| compound | space group | theory | atomic volume [Å3/atom] | measured |
|---|---|---|---|---|
| monoclinic Ca3Y2Sb3O14 | C2/m, no. 12 | r²SCAN | 13.1 | - |
| Mg2TiPd3 | Cmmm | r²SCAN | 15.8 | - |
| cubic yttrium platinum boride (Y2Pt6B) | Fm-3m, no. 225 | r²SCAN | 16.4 | - |
| monoclinic silver technetium fluoride (Ag2TcF7) | C2/c, no. 15 | r²SCAN | 13.8 | - |
| orthorhombic AgAsSe | Pnma, no. 62 | r2SCAN+rVV10 | 25.1 | - |
| hexagonal sodium calcium aluminum arsenide (Na3Ca3AlAs4) | P63mc, no. 186 | r2SCAN+rVV10 | 24.7 | volume 25.07 Å³/atom (diffraction) |
| monoclinic silver gold bromide (AgAuBr4) | C2/c, no. 15 | r2SCAN+rVV10 | 27.5 | - |
| MnPd3Pt2 | Cmmm | r²SCAN | 14.9 | - |